Within r2SCAN meta-GGA, VAu4 (C2/m) (+2% biaxial strain in the (100) plane) is found to have an a-axis length of 9.167 Å, a length of lattice vector b of 4.071 Å, a length of lattice vector c of 6.354 Å, a volumetric mass density of 16.15 g/cm3, an average distance from each atom to its closest neighbor of 2.839 Å and a d$_{min}$(V–first shell) of 2.869 Å.
GaZn$_3$Au$_4$Ba$_2$ (P$\bar{4}$m2, tetragonal) (+3% biaxial strain in the (001) plane) was studied in r2SCAN meta-GGA, where its a-axis length equals 4.884 Å, its length of lattice vector c equals 9.747 Å, its volumetric mass density equals 9.487 g/cm3, its average distance from each atom to its closest neighbor equals 2.811 Å, its d$_{min}$(Ba–first shell) equals 3.407 Å and its longest Ba–neighbour distance in the first coordination sphere equals 3.725 Å.
Within r2SCAN meta-GGA, In2GaAlSb4 (Amm2) (+1% biaxial strain in the (001) plane) is found to have an a-axis length of 4.541 Å, a length of lattice vector b of 9.073 Å, a length of lattice vector c of 12.58 Å, a volumetric mass density of 5.212 g/cm3, an average distance from each atom to its closest neighbor of 2.729 Å and a d$_{min}$(Sb–first shell) of 2.694 Å.
CdSn$_2$O$_3$ (P2$_1$/m, monoclinic) was studied in r2SCAN+rVV10 (remark: doubtful: two programs disagree under rev-vdW-DF2), where its a-axis length equals 6.101 Å and its angle β between the conventional lattice vectors a and c equals 97.53 degrees.
Experiment gives Mn2BaGe2 (I4/mmm) a = 4.473, c = 10.98 Å (270 K, neutron powder diffraction). Within DFT (PBEsol), Mn$_2$BaGe$_2$ (I4/mmm, tetragonal) (no spin) is found to have an a-axis length of 4.078 Å, a length of lattice vector c of 11.72 Å, a volumetric mass density of 6.689 g/cm3 and an average distance from each atom to its closest neighbor of 2.557 Å.
Within HSE06 hybrid DFT, Ba$_9$Ge$_4$O (I4/m, tetragonal) (+1% uniaxial strain along [001]) is found to have an a-axis length of 13.47 Å, a length of lattice vector c of 5.638 Å, a volumetric mass density of 5.010 g/cm3, an average distance from each atom to its closest neighbor of 3.065 Å, a d$_{min}$(O–first shell) of 2.711 Å and a longest O–neighbour distance in the first coordination sphere of 2.819 Å.
Ag$_2$PbGeO$_4$ (I222, orthorhombic) (at 4 GPa) was studied in r2SCAN meta-GGA, where its a-axis length equals 5.853 Å, its length of lattice vector b equals 5.983 Å, its length of lattice vector c equals 6.515 Å, its volumetric mass density equals 8.146 g/cm3, its average distance from each atom to its closest neighbor equals 1.996 Å and its d$_{min}$(Ag–first shell) equals 2.246 Å.
Sc$_2$Mg$_2$O$_5$ (P6$_3$/mmc, hexagonal) (-3% uniaxial strain along [1-100]) was studied in HSE06 hybrid DFT, where its a-axis length equals 3.295 Å, its length of lattice vector c equals 22.65 Å, its volumetric mass density equals 3.328 g/cm3, its average distance from each atom to its closest neighbor equals 1.984 Å, its d$_{min}$(Sc–first shell) equals 1.925 Å and its longest Sc–neighbour distance in the first coordination sphere equals 2.197 Å.
Pb$_3$SeTe$_2$ (C2/c, monoclinic) was studied in r2SCAN meta-GGA, where its a-axis length equals 7.856 Å, its length of lattice vector b equals 13.64 Å, its length of lattice vector c equals 7.858 Å, its volumetric mass density equals 8.000 g/cm3, its average distance from each atom to its closest neighbor equals 3.153 Å and its angle β between the conventional lattice vectors a and c equals 109.5 degrees.
PtAu2Cu4 (Cmmm) was studied in DFT (PBEsol) (remark: doubtful), where its a-axis length equals 3.473 Å and its length of lattice vector b equals 20.59 Å.
Within r2SCAN meta-GGA, MoCoCaSrO$_6$ (I$\bar{4}$, tetragonal) is found to have an a-axis length of 5.412 Å, a length of lattice vector c of 8.092 Å, a volumetric mass density of 5.304 g/cm3 and an average distance from each atom to its closest neighbor of 2.047 Å.
Sn$_6$H$_{16}$O$_4$P$_2$ (P$\bar{1}$, triclinic) (+1.5% biaxial strain in the (100) plane) was studied in HSE06+D3, where its a-axis length equals 5.650 Å, its length of lattice vector b equals 7.640 Å, its length of lattice vector c equals 11.59 Å, its volumetric mass density equals 3.055 g/cm3, its average distance from each atom to its closest neighbor equals 1.557 Å and its d$_{min}$(Sn–first shell) equals 1.698 Å.